{"formula": "scandium indium nitride Sc3In2N5", "sg": "Immm", "case": "(010)-oriented surface, 6.9 Å slab", "xc": "RPBE", "VBM depth below vacuum [eV]": 3.81}
{"formula": "TiB", "sg": "Pnma", "xc": "DFT-PBE", "electronic density of states near the Fermi level (within about 0.2 eV) [states/eV per atom]": 0.495}
{"formula": "Ti2NCl", "sg": "P-3m1", "xc": "MACE-MPA-0 (machine-learned potential)", "remark": "doubtful: it relaxed to a cell whose proportions differ from the given one's by over 8%; without LO-TO splitting", "top zone-centre optical mode [cm^-1]": 513}
{"formula": "β-Ta2N", "experiment": "formation enthalpy -270.7 kJ/mol (298.15 K, combustion bomb calorimetry)", "xc": "DFT-PBEsol", "formation energy [eV per atom]": -1.05}
{"formula": "Hg6Si2O7", "sg": "C2/m", "experiment": "a = 11.725, b = 7.698, c = 5.967 Å (Guinier X-ray powder diffraction, on the paper's own axes), density 9.13 g/cm³ (edgarbaileyite, X-ray density)", "xc": "PBE+D3(BJ)", "unit-cell parameter a [Å]": 11.93, "unit-cell edge length b [Å]": 7.603, "c-axis lattice parameter [Å]": 6.123, "calculated density [g/cm^3]": 8.806, "average nearest-neighbor distance [Å]": 1.858, "conventional-cell β [degrees]": 111.4}
{"formula": "CdHgBr4", "sg": "P-4m2", "case": "Se substituting for Br (next to 2 Hg), under +0.75% of biaxial strain in the (001) plane, 1 in 16", "xc": "PBE+D3(BJ)", "substitution energy E_sub [eV]": 1.75}
{"formula": "SiCO4", "sg": "C2221", "case": "B substituting for C, 1 in 4", "xc": "PET-OMat-S (machine-learned potential)", "substitution energy E_sub [eV]": -2.33}
{"formula": "TlBS3", "sg": "P2_1/c", "case": "Si_Tl defect, doped with 25% silicon", "xc": "DFT-PBEsol", "total magnetic moment per cell [μB]": 1.002, "highest spin magnetic moment among all atomic sites [μB]": 0.195}